## Sb2Sr4Te (I-42d), temperature: 300, bands: hse06, carriers: electrons, doping: 19
r²SCAN's bands fitted to HSE06's (with spin-orbit coupling) results
band gap used in the calculation (HSE06 with spin-orbit coupling): 1.76 eV

## As6CoOs2(001) slab (P-1), treated as non-magnetic
DFT (r2SCAN) results
surface energy: 1.3 J/m²

## HfTi4Ta4W (P4/m), no spin
DFT (r2SCAN) results
ΔH_f: 0.1 eV per atom

## Ba3Bi4KO12 (P-42m)
r²SCAN+rVV10 results
shear modulus of elasticity: 61 GPa
Young's modulus E: 156 GPa

## FeTeTh (F-43m), treated as non-magnetic
DFT (r2SCAN) results
bulk modulus K: 117 GPa

## Li2Sn2Te3(01-15) slab (R-3m)
r²SCAN+rVV10 results
surface energy: 0.3 J/m²

## Bi3BrSr4 (Pm-3m)
r²SCAN+rVV10 results
ΔH_f: -1.2 eV per atom

## rock-salt YN (Fm-3m), temperature: 300, carriers: holes, doping: 19
r²SCAN's bands with HSE06's correction to the gap (with spin-orbit coupling) results
calculated E_g (with SOC): 1.06 eV
experiment: band gap = 1.5 eV

## GeRhTe (Pbca)
DFT (r2SCAN) results
net magnetization: 0.0 Bohr magnetons per atom

## GeO4W (P-421m)
r²SCANh results
net magnetization: 0.0 Bohr magnetons per atom

## HfMo2O8 (P-3m1)
optB86b-vdW results
net magnetization: 0.0 Bohr magnetons per atom

## BaBiMnSn (I4/mmm)
r²SCAN+rVV10 results
atomic volume: 32 Å³/atom

## AlSb (Pbam), temperature: 300
r²SCAN+rVV10 results
maximum directional lattice thermal conductivity at 300 K from the Boltzmann transport equation with r2SCAN: 24.80 W m-1 K-1
κ_L (avg., isotopically pure, 300 K, r2SCAN-BTE): 18.93 W m-1 K-1
four-phonon scattering rate of heat-carrying phonons normalized to their total rate at 300 K (Boltzmann equation, r2SCAN functional): 15.1 %
mean free path above which phonons carry half of the heat at 300 K (Boltzmann transport, r²SCAN): 127.8 nm
BTE-calculated LTC along the a axis at 300 K using r2SCAN: 15.47 W m-1 K-1
BTE-calculated b-direction phonon thermal conductivity κ_ph at 300 K in r2SCAN: 15.30 W m-1 K-1
experiment: AlSb (F-43m): thermal conductivity = 56 W/(m K) (300 K)

## In5Lu5Se2Te8 (R3m)
DFT (r2SCAN) results
crystal density: 6.83 g/cc
decomposition energy ΔE_d (compound minus competing phases): 50 meV atom⁻¹
cohesive energy: 3.97 eV per atom

## OsRe6Ru (P-3m1)
time-dependent r²SCAN results
main EELS peak energy (TDDFT): 29.1 eV

## anatase O2Ti
DFT (r2SCAN) results
ε_∞: 6.01
wavenumber of the lowest optical phonon at the Γ point: 137 1/cm
highest phonon frequency at Γ with the non-analytical term correction: 860 1/cm
experiment: electronic permittivity = 6.25 (anatase, at 600 nm)

## Lu3O7Ta (C2221)
DFT (r2SCAN) results
maximum directional lattice thermal conductivity at 300 K from the Boltzmann transport equation with r2SCAN: 2.65 W m-1 K-1
phonon thermal conductivity divided by linear expansion coefficient at 300 K from r2SCAN: 0.51 MW/m

## Sr2PtAs2 (Cmc21), temperature: 600, bands: hse06, carriers: holes, doping: 19
AMSET without the carriers' screening of phonons (r²SCAN's bands fitted to HSE06's, with spin-orbit coupling) results
hole mobility at 600 K (AMSET): 10 cm² V⁻¹ s⁻¹
AMSET hole mobility along the second-best axis at 600 K: 8 cm² V⁻¹ s⁻¹
relative contribution of polar optical phonons to hole scattering in the pure crystal at 600 K: 96 %
polar optical phonon scattering rate of holes in the pure crystal at 600 K: 165.9 per ps
AMSET-calculated mobility at 600 K for a hole concentration of 10¹⁹ cm⁻³: 10 cm² V⁻¹ s⁻¹
σ (p = 10¹⁹ cm⁻³, 600 K, AMSET): 16 S/cm

## NbO6Rb2Ta (I4mm)
DFT (r2SCAN) results
crystal density: 6.60 g/cc
decomposition energy ΔE_d (compound minus competing phases): 28 meV atom⁻¹
cohesive energy: 6.06 eV per atom

## C2CsKPd (P41212)
DFT (PBEsol) results
bulk modulus K: 35 GPa

## alpha-O4Sr2V (I4/mmm)
SCAN results
atomic volume: 13 Å³/atom
experiment: volume = 13.22 Å³/atom (diffraction)

## InOSc(10-17) slab (R-3m)
DFT (r2SCAN) results
vacuum work function: 3.3 eV

## Al6Cu2Ni(103) slab (I4/mmm), treated as non-magnetic
DFT (r2SCAN) results
surface energy: 1.5 J/m²

## CrO6ScTe(10-12) slab (P-31c)
r²SCAN+U results
surface energy: 1.3 J/m²

## As2CaIn2S2Se2 (R-3m)
a learned potential, on a structure that the potential relaxed and DFT didn't results
volume of the MLFF-optimized structure without DFT optimization: 25.60 Å³/atom
energy of formation ΔE_f from a machine-learned interatomic potential at the geometry optimized with that potential rather than DFT: -0.874 eV per atom
ML-potential decomposition energy (negative if stable, structure relaxed by the potential and not by DFT): 63 meV atom⁻¹

## B8Ba4Cl3NaO18Sc2 (P42nm)
DFT (r2SCAN) results
net magnetization: 0.0 Bohr magnetons per atom

## AcGaO6SrTi (F-43m)
PBE0 results
calculated direct gap E_g^dir: 5.65 eV
calculated E_g (with SOC): 5.62 eV
crystal density: 7.31 g/cc
decomposition energy ΔE_d (compound minus competing phases): 7 meV atom⁻¹

## ZrTi2 (C2/m), (401) surface
DFT (r2SCAN) results
surface energy: 1.9 J/m²

## ZrP (Fm-3m), spin-orbit: if heavy
DFT (r2SCAN) results
300 K nanowire resistivity for a square cross section 8 nm on a side: 33.2 μΩ·cm

## ordered Ba0.25Sr0.75O (R-3)
DFT (r2SCAN) results
shear modulus of elasticity: 52 GPa
Young's modulus E: 130 GPa

## Mo2O3(10-17) slab (R-3c)
DFT (r2SCAN) results
surface energy: 2.2 J/m²

## CuGeIr3NaSb2SnTa3(10-17) slab (R3m)
DFT (r2SCAN) results
remark: may be polar
surface energy: 1.8 J/m²